When CdSnBi2 (Fm-3m) (pressure: 6 GPa) is calculated with DFT-LDA, the volume is 25 Å³ per atom.

We ran r²SCAN on SrAu2SnSe4 (I222) and found that its longest distance from Sr to its first shell of neighbours is 3.188 Å.

When Nb8Cr (I4/mmm) is calculated with GGA-PBEsol, the volume is 17 Å³ per atom.

We ran SevenNet-l3i5 (machine-learned potential) on Au2PdIn (I4/mmm) and found that its elastic constant C44 is 11.33 GPa and its Poisson's ratio (Hill average) is 0.443.

When InSiO3 (P-31m) (-3% [1-100] uniaxial strain, lateral dimensions fixed) is calculated with r²SCAN, the theoretical band gap is 2.7 eV.

We ran r2SCAN+rVV10 on V6PtAl (Pm-3) (remark: doubtful: it includes the strain energy of another functional's geometry) and found that its energy of formation is -0.4 eV per atom.

We ran r²SCAN on BaYZn2Ga2 (P-3m1) and found that its density of states within about 0.2 eV of the Fermi level is 0.391 states/eV per atom.

When sodium carbonate (P63/mmc) (-1.5% (0001) biaxial strain) is calculated with AM05, the theoretical smallest direct gap is 3.324 eV.

We ran DFT-LDA on Rb2HgSnSe4 (I-42m) (remark: without LO-TO splitting) and found that its top optical phonon is 237 cm⁻¹.

We ran r²SCAN on EuCuBi (P63/mmc) and found that its net moment is 2.3 μB per atom. Measurements on it find a saturation moment per atom of 2.383 μB (hexagonal ZrBeSi-type, single crystal, in a saturating field, in the basal plane, 2 K, isothermal magnetisation up to 16 T).

When AuCu3-type PuAl3 (+4.5% biaxial strain in (001), no Poisson relaxation) is calculated with DFT-LDA, the net moment is 0.0 μB per atom.

When NaSeO4 (P-1) is calculated with HSE, the theoretical band gap is 5.2 eV.

When Ti3Nb3Pt2 (R32) is calculated with GGA-PBEsol, the energy of formation is -0.6 eV per atom.

We ran DFT-LDA on V9O17 (P-1) (-0.75% (001) biaxial strain) and found that its net moment is 0.4 μB per atom.

When Y3Ru2Zn4 (C2/m) is calculated with r2SCAN+SOC, the volume is 19 Å³ per atom.

We ran RS-DDH on C7H8N4S (P21) and found that its theoretical band gap is 4.9 eV.